| compound | symmetry | case | observed | method | computed band gap [eV] |
|---|---|---|---|---|---|
| In2AlP2Sb | #119 | - | - | HSE06@PBE | 0.89 |
| YCr6Ge6 | #191 | +0.5% [0001] uniaxial strain | unstrained YCr6Ge6 (P6/mmm): band gap = 0 eV (a metal, no gap) | GGA-PBEsol | 0.00 |
| ScCu4In3O8 | C2/m | +1.6% biaxial strain in the (001) plane, other dimensions held | - | GGA-PBEsol | 0.44 |
| NbWS2Se2 | #187 | ε_biax = +3% in the (0001) plane | - | r²SCAN | 0.00 |
| MgZnSi2N4 | Pc | +3.6% shear strain between [010] and [001] | - | GGA-PBE | 3.35 |
| SnC7 | #215 | - | - | GW (G₀W₀@PBE) | 2.40 |
| Co2PtPd | Pmmm | spins ferromagnetic | - | GGA-PBE | 0.00 |
| ZrTiSi2 | #31 | ε_biax = -2.4% in the (001) plane | - | LDA | 0.00 |
| Sn4SSeTe2 | Pm | - | - | HSE | 1.01 |
| CuPbH3 | Pm-3m | - | - | GGA-PBEsol | 0.00 |
| NbMnN | #119 | at the lattice parameters of VMnN | - | r²SCAN | 0.00 |
| Ta2Nb3N5 | #12 | - | - | r2SCAN+SOC | 0.00 |